DFT results

| formula | space group | case | theory | remark | result | measured |
|---|---|---|---|---|---|---|
| SrSbS2Cl | C2/m, No. 12 | - | DFT (PBEsol) | - | shear modulus (Hill average) 11.88 GPa; Young's modulus (Hill average) 31.01 GPa; Poisson's ratio (Hill average) 0.305; longitudinal speed of sound in a polycrystal 3.392 km/s; transverse speed of sound in a polycrystal 1.795 km/s | - |
| Ir2CuZn4 | Cmmm, No. 65 | - | r2SCAN+SOC | - | volume 14 Å³ per atom | - |
| RbOsF6 | R-3 | - | GW (G0W0 from HSE06) | - | computed band gap 6.6 eV | - |
| VRh2 | Cmcm, No. 63 | - | r2SCAN+rVV10 | - | volume 13 Å³ per atom | - |
| HgWO4 | I41/a | - | vdW-DF-cx | without LO-TO splitting | highest zone-center phonon frequency 883 cm⁻¹ | HgWO4 (C2/c): highest zone-centre phonon = 924 cm⁻¹ (powder, Raman scattering at ambient pressure) |
| Cd2ZnTe3 | P3m1, No. 156 | ε_biax = +1% in the (0001) plane | r2SCAN meta-GGA | - | volume 33 Å³ per atom | - |
| zinc-blende MgSe | F-43m | +1.5% biaxial strain in the (001) plane | PET-OMat-S (machine-learned potential) | - | energy relative to the unstrained cell 1.578 meV/atom; mean in-plane stress, positive in tension 0.613 GPa | - |
| Ca2Sn3O8 | C2/m | +2% uniaxial strain along [010] | rigid-ion Morse (force field) | - | energy relative to the unstrained cell 3.186 meV/atom; uniaxial stress, positive in tension 3.651 GPa | - |
| Mn3PtC | P-4m2 | - | DFT (PBEsol) | - | volume 11 Å³ per atom | - |
| Ta4GaC2P | P-6m2, No. 187 | - | LAK | - | density of states within about 0.2 eV of the Fermi level 0.313 states/eV per atom | - |
| Li2Cd2PBi | R3m, No. 160 | - | DFT (PBEsol) | without LO-TO splitting | highest zone-center phonon frequency 302 cm⁻¹ | - |
| VRu | Cmmm, No. 65 | - | DFT (PBEsol) | - | formation energy -0.2 eV per atom | - |